cesium silver rhodium chloride (Cs<sub>2</sub>AgRhCl<sub>6</sub>) (Fm-3m, no. 225) was studied in r²SCAN+rVV10, where its hole mass in the heaviest direction equals 4.92 mₑ, its holes' distance to the next band at their edge equals 0.00 eV, its electrons' least distance to the next band, among the states near their edge equals 1.66 eV, its holes' least distance to the next band, among the states near their edge equals 0.00 eV, its greatest mass of either carrier in any direction equals 4.92 mₑ and its greater of the two carriers' density-of-states masses equals 15.48 mₑ. thallium bismuth tin oxide (Tl<sub>2</sub>Bi<sub>2</sub>SnO<sub>6</sub>) (P-3, no. 147) was studied in r²SCAN+rVV10, where its volume equals 19.0 Å³/atom. ThCr2Si2-type Pd<sub>2</sub>SrSb<sub>2</sub> (I4/mmm, no. 139) was studied in r²SCAN, for the best-conducting or the mean polarisation, where its energy of the lowest plasmon for the best-conducting or the mean polarisation equals 11.99 eV. Within r2SCAN meta-GGA, lithium manganese selenide (LiMnSe<sub>2</sub>) (P-3m1, no. 164) (remark: the magnetic order is undecided) is found to have a net magnetic moment of 1.00 μB/atom. Rb2Ti6O13 (C2/m) was studied in HSE06 hybrid DFT (remark: without LO-TO splitting), where its highest zone-center phonon frequency equals 925 cm-1. calcium zinc silicide (CaZnSi) (I4<sub>1</sub>md, no. 109) was studied in r2SCAN meta-GGA, where its formation energy equals -0.46 eV/atom. Within HSE06 hybrid DFT, calcium tin telluride (Ca<sub>2</sub>Sn<sub>3</sub>Te<sub>5</sub>) (R-3m, no. 166) is found to have a computed least direct gap of 0.79 eV. Within r²SCAN, of the electrons alone, at long wavelengths, cesium tungsten molybdenum oxide (Cs<sub>6</sub>W<sub>2</sub>MoO<sub>12</sub>) (C2/c, no. 15) is found to have a refractive index of 1.672 and a birefringence of 0.040. cobalt copper beryllium silicide (Co<sub>3</sub>Cu<sub>2</sub>Be<sub>3</sub>Si) (I4mm, no. 107) was studied in r2SCAN meta-GGA, where its formation energy equals -0.27 eV/atom. scandium cobalt carbide (Sc<sub>3</sub>CoC<sub>4</sub>) (Immm, no. 71) was studied in r2SCAN meta-GGA, where its width of the hyperbolic range of photon energy equals 0.37 eV, its chroma C* equals 4, its lightness L* equals 73, its redness a* equals 0.00, its yellowness b* equals 4 and its least plasma energy over polarisations equals 1.34 eV. the Sc-Ru-Hg compound Sc<sub>2</sub>RuHg (P4/mmm, no. 123) was studied in r2SCAN meta-GGA, where its formation energy equals -0.62 eV/atom. Within rev-vdW-DF2, tantalum iodide (TaI<sub>5</sub>) (Pnma, no. 62) is found to have a net magnetic moment of 0.00 μB/atom. GaNb<sub>12</sub>Ge<sub>2</sub>Te (Fm-3, no. 202) was studied in r2SCAN meta-GGA, where its net magnetic moment equals 0.00 μB/atom. Within r²SCAN+rVV10, AlInSiS<sub>4</sub> (I222, no. 23) is found to have a density of 2.85 g/cm³, an energy above competing phases of 25 meV/atom and a cohesive energy of 4.23 eV/atom. barium bismuth scandium oxide (Ba<sub>2</sub>BiScO<sub>6</sub>) (Fm-3m, no. 225) was studied in G0W0 with the Bethe-Salpeter equation (from r²SCAN), where its computed optical gap by G0W0 and the Bethe-Salpeter equation equals 3.41 eV, its energy of the lowest direct exciton by G0W0 and the Bethe-Salpeter equation equals 3.41 eV and its computed binding energy of the exciton that the optical gap counts equals 0.42 eV. Within r²SCAN+rVV10, NaMgPO4 (Pnma) is found to have a volume of 10.9 Å³/atom. Measurements on NaMgPO4 (P212121) find a volume of 10.93 Å³/atom (diffraction).